formula  space group  system  expt.  theory  volume [Å³/atom]
rock-salt NTi  -  uniaxial strain ε = +0.8% along [001]  unstrained NTi (Fm-3m): volume 9.49 Å³/atom (diffraction)  DFT-PBE  9.6
Nb2O9Pb3Zr  Cmmm  (001) biaxial strain, ε = +2.4%  -  DFT-PBEsol  14.0